crystal & space group & system & observed & functional & remark & result \\
\hline
SnO & Pmn2₁, #31 & biaxially strained by -2% in the (001) plane & unstrained SnO (P4/nmm): smallest direct gap 2.5 eV & hybrid DFT (HSE06) & - & computed minimum direct band gap 2.533 eV \\
SnSi₃ & R3̄m, #166 & (0001)-plane biaxial strain: +3%, cell clamped out of plane & - & HSE12s & - & computed minimum direct band gap 0.551 eV; E_strained − E_unstrained 24.41 meV atom⁻¹; ⟨σ_∥⟩ (tension positive) 5.215 GPa \\
In₂MgSe₄ & I4̄2m, #121 & biaxially strained by +1.6% in the (110) plane & - & r2SCAN+D3(BJ) & - & computed minimum direct band gap 1.450 eV \\
InBP₂ & R3m, #160 & ε_[11̄00] = +2.4%, uniaxial & - & DFT (r2SCAN) & - & computed minimum direct band gap 0.318 eV \\
Bi₂SO₆ & Ccce, #68 & - & - & evGW@r2SCAN & - & computed minimum direct band gap 4.053 eV \\
CaBi2HfO6 & R3 & -3.6% biaxial strain in the (0001) plane & - & hybrid DFT (HSE06) & - & computed minimum direct band gap 4.325 eV; ⟨σ_∥⟩ (tension positive) -7.971 GPa \\
Ga₄YBN₆ & P3m1, #156 & - & - & DFT-PBEsol & - & computed minimum direct band gap 1.756 eV \\
SeP₂O₆F₂ & P3̄, #147 & - & - & rVV10 & - & computed minimum direct band gap 3.706 eV \\
Al₂BeSiN₄ & I4̄2m, #121 & - & - & OFR2 & - & computed minimum direct band gap 3.514 eV \\
GaTlNa₂Se₆ & Cm, #8 & - & - & HISS & - & computed minimum direct band gap 1.110 eV \\
MoW₃S₃Se₅ & P3m1, #156 & biaxially strained by +2% in the (0001) plane & - & HSE06+D3(BJ) & - & computed minimum direct band gap 1.065 eV \\
NbSrNO₂ & I4cm, #108 & ε_[110] = -0.5%, uniaxial & unstrained NbSrNO2 (perovskite, I4/mcm): band gap 1.8 eV (powder, UV-vis diffuse reflectance spectroscopy) & hybrid DFT (HSE06) & - & computed minimum direct band gap 2.985 eV; E_strained − E_unstrained 0.246 meV atom⁻¹; uniaxial stress σ (positive in tension) -1.228 GPa \\
Al₄GaSbAs₄ & Imm2, #44 & under an applied pressure of 6 GPa & - & PBEsol+D3(BJ) & - & computed minimum direct band gap 0.627 eV \\
Cd₄STe₃ & Pmm2, #25 & - & - & DFT (r2SCAN) & - & computed minimum direct band gap 0.938 eV \\
Au₂HPS₄ & P1, #1 & - & - & SOGGA11-X & - & computed minimum direct band gap 4.978 eV \\
La₂SrS₂F₄ & I4/mmm, #139 & (001)-plane biaxial strain: +1%, cell clamped out of plane & - & hybrid DFT (HSE06) & - & computed minimum direct band gap 2.772 eV; E_strained − E_unstrained 2.288 meV atom⁻¹; ⟨σ_∥⟩ (tension positive) 1.982 GPa \\
MgCdTe2 & P-4m2 & +1.2% biaxial strain in the (001) plane & - & DFT (LDA) & - & computed minimum direct band gap 1.190 eV \\
IrCoGe₂ & Pmc2₁, #26 & - & - & hybrid DFT (HSE06) & doubtful & computed minimum direct band gap 0.679 eV \\
CuSiSbS & R3m, #160 & in the CuSiAsS lattice & - & WC & doubtful: the gap is so narrow that the bands may be crossed or inverted & computed minimum direct band gap 1.053 eV \\
ZnHgMg₂Se₄ & R3m, #160 & - & - & DFT (LDA) & - & computed minimum direct band gap 0.486 eV \\
delafossite InCuO₂ & - & +1.2% shear, axes [112̄0] and [11̄00] & - & DFT (r2SCAN) & - & computed minimum direct band gap 1.177 eV \\
ZnMgGeSe₄ & I4̄, #82 & - & - & r2SCAN+D3(BJ)-ATM & - & computed minimum direct band gap 2.360 eV \\
InBi₃Se₆ & R3m, #160 & - & - & DD-r2SCANH+SOC & doubtful: the k-points may have missed a band edge, or a crossing of bands & computed minimum direct band gap 0.431 eV \\
FeVSb & F4̄3m, #216 & ε_[001] = +1.5%, uniaxial & - & PBEsol0 & - & computed minimum direct band gap 2.747 eV \\
Cd2Mg3S2Te3 & R3m & - & - & PBE0 & - & computed minimum direct band gap 2.161 eV \\
RhAg₂RbF₆ & R3̄, #148 & biaxially strained by +0.8% in the (112̄0) plane & - & hybrid DFT (HSE06) & - & computed minimum direct band gap 3.805 eV \\
Bi4O7 & P-1 & +2% biaxial strain in the (001) plane & unstrained Bi4O7 (P-1): band gap 1.89 eV (optical gap quoted from earlier work) & hybrid DFT (HSE06) & - & computed minimum direct band gap 2.414 eV \\
zinc-blende ZnS & F4̄3m, #216 & biaxially strained by -0.5% in the (111) plane & unstrained ZnS (F-43m): band gap 3.7 eV (295 K, optical transmission) & hybrid DFT (HSE06) & - & computed minimum direct band gap 3.412 eV \\
In₂Sr₃O₆ & I4/mmm, #139 & - & - & revTPSS & - & computed minimum direct band gap 1.815 eV \\
TlBr2I & P63/mmc & - & - & hybrid DFT (HSE06) & - & computed minimum direct band gap 2.829 eV; harmonic mean of the directional hole effective masses 1.831 mₑ \\
Mg₂Cd₂S₃Te & R3m, #160 & - & - & DFT-PBEsol & - & computed minimum direct band gap 0.273 eV \\
ZnSiPAs & I2₁2₁2₁, #24 & - & - & hybrid DFT (HSE06) & - & computed minimum direct band gap 1.891 eV \\